Simulation summary

MACE-MPA-0 (machine-learned potential) predicts that ordered Si0.5Ge0.5 (P-3m1, trigonal) has a cell volume per atom of 21.8 Å3/atom.

PBEsol gives ordered Sn0.1Si0.4Ge0.5 (R3m, rhombohedral) (biaxially strained by -1% in the (10-10) plane) an average DOS within approximately ±0.2 eV of the Fermi level of 0.069 states/eV per atom, a strain energy of 2.340 meV/atom and a half-trace of the in-plane stress tensor (compression negative) of -1.566 GPa.

PBE predicts that orthorhombic Na2CrO4 (remark: doubtful) has an electron band mass of 4.34 m_0.

MACE-MPA-0 (machine-learned potential) predicts that NiAg (P-6m2, hexagonal) (remark: without LO-TO splitting) has a highest-frequency Γ mode without LO–TO splitting of 204 cm-1.

PBEsol gives orthorhombic TiNiSi (Pnma, orthorhombic) (biaxially strained by +3% in the (001) plane) a lattice parameter along the a axis of 6.275 angstrom, a lattice constant b of 3.735 angstrom, a c lattice constant of 6.815 angstrom, a density ρ of 5.599 g/cc, a ⟨dNN⟩ of 2.403 angstrom and a minimum distance from Si to its nearest neighbors of 2.304 angstrom. Experimentally, TiNiSi (Pnma) has a = 6.148, b = 3.67, c = 7.017 Å (diffraction, on the paper's own axes).

PBE gives ZrSiO4 (F-43m, cubic) a calculated E_gap of 4.91 eV. As measured, ZrSiO4 (I41/amd) has a band gap of 7.1 eV (estimate from synchrotron-excited luminescence spectra).

PBE predicts that cuprite (Cu2O) (uniaxial strain ε = -0.75% along [001]) has a lowest optical-branch frequency at the BZ center (negative for an imaginary mode) of 65.90 cm-1.

PBEsol predicts that a sheet of ScAsSe2Te (remark: doubtful: differences from other cells or methods may come from unequal k-meshes, smearings or other settings) has an average in-plane Young's modulus of the sheet of 75.12 N/m.

PBE predicts that SrZrO3 (Imma, orthorhombic) has a cell volume per atom of 14.1 Å3/atom. In experiments on SrZrO3 (Pnma), the volume is 13.79 Å³/atom (diffraction).

PET-OMat-S (machine-learned potential) predicts that beta-ZnP2O6 has a cell volume per atom of 14.1 Å3/atom. Experiment gives it a volume of 13.17 Å³/atom (293 K, diffraction).

r2SCAN gives L12 AuCu3 (Pm-3m, cubic) (4 GPa) an average DOS within approximately ±0.2 eV of the Fermi level of 0.244 states/eV per atom.

PBE predicts that Rb2LiBiCl6 (P4/mmm, tetragonal) has a lowest optical-branch frequency at the BZ center (negative for an imaginary mode) of -29.09 cm-1.

HSE06@PBE gives Al4PAs3 (Cm) (Cm order with 42% unlike pairs) a calculated E_gap of 2.11 eV.

PBEsol gives InH2F (P4/mmm, tetragonal) (biaxially strained by -1.5% in the (001) plane) an average DOS within approximately ±0.2 eV of the Fermi level of 0.066 states/eV per atom, a strain energy of 2.865 meV/atom and a half-trace of the in-plane stress tensor (compression negative) of -2.076 GPa.

r2SCAN gives Fe3Co2Ni (P-3m1, trigonal) an average DOS within approximately ±0.2 eV of the Fermi level of 1.136 states/eV per atom, a spin polarization ratio near the Fermi energy of -75.58 % and a highest spin moment of any atom of 3.054 μB.

PBE predicts that Cs2NaInF6 (Fm-3m) has a cell volume per atom of 18.6 Å3/atom. In the lab, Cs2NaInF6 (Fm-3m) shows a volume of 17.65 Å³/atom (diffraction).

HSE06@PBE gives In2GaAlO6 (P-6m2, hexagonal) (uniaxial ε_[0001] = +2.4%, ε⊥ = 0) a calculated E_gap of 3.25 eV.

PBE gives a sheet of AuAlSe2 (biaxially strained in plane by +3%) a strain energy of 10.77 meV/atom and an average in-plane stress (tensile positive) of 1.273 N/m.

PET-OMAD-S (machine-learned potential) predicts that W2Zr2Se7Te (P3m1, trigonal) (remark: doubtful: it includes the strain energy of another functional's geometry) has a heat of formation of -0.79 eV atom⁻¹.

r2SCAN+rVV10 gives Sc2F3Cl3 (P-6m2, hexagonal) a cell volume per atom of 15.6 Å3/atom.

PBEsol predicts that Ru3Co3Ni (R3m, rhombohedral) (uniaxial strain ε = -1.5% along [0001]) has a lattice parameter along the a axis of 2.591 angstrom, a c lattice constant of 42.41 angstrom, a density ρ of 10.88 g/cc, a ⟨dNN⟩ of 2.470 angstrom, a minimum distance from Co to its nearest neighbors of 2.403 angstrom and a longest Co–X distance (X = first-shell neighbor) of 2.591 angstrom.

PBE gives ordered Hf0.5Ti0.5S2 (I-4m2, tetragonal) (biaxially strained by +1.5% in the (100) plane) a strain energy of 3.125 meV/atom and a half-trace of the in-plane stress tensor (compression negative) of 1.413 GPa.

PBEsol gives MgCd2PAs (P3m1, trigonal) (uniaxial strain ε = +3.6% along [11-20]) a lattice parameter along the a axis of 4.198 angstrom, a c lattice constant of 6.763 angstrom, a density ρ of 5.568 g/cc, a ⟨dNN⟩ of 2.668 angstrom, a minimum distance from Cd to its nearest neighbors of 2.625 angstrom and a longest Cd–X distance (X = first-shell neighbor) of 3.105 angstrom.

GFN1-xTB (tight binding) gives ordered AlP0.5As0.5 (R3m, rhombohedral) (using the Ga2PAs cell parameters) a bulk modulus B0 of 46 GPa.